First-principles data

compound  space group  case  theory  calculated E_g [eV]  experiment
CdI2-type cobalt diiodide  -  geometry from r2SCAN+U with rVV10 dispersion  G₀W₀@HSE06  3.59  -
lanthanum oxysulphate (La2O2(SO4))  C2/c  -  SCAN  5.37  band gap = 5.3 eV (monoclinic)
1T-titanium(IV) sulfide  -  -  optB88-vdW  0.00  band gap = 0.17 eV (1T)
Sr-åkermanite (distrontium magnesium disilicate)  -  r2SCAN-optimized structure  evGW0  8.08  optical gap = 7.29 eV (powder, 10 K, host exciton peak in synchrotron VUV excitation spectrum)
B20 manganese silicide  P213  -  r2SCAN0  0.00  band gap = 0 eV (a metal, no gap)
sylvanite AgAuTe4  -  -  r2SCAN, corrected for spin-orbit coupling  0.00  band gap = 0 eV (metallic, no gap)
monazite-type lead(II) chromate  -  r2SCAN-optimized structure  HSE06 with spin-orbit coupling  2.76  band gap = 2.3 eV
tetragonal zinc difluoride  -  -  BEEF-vdW  3.76  band gap = 7.0 eV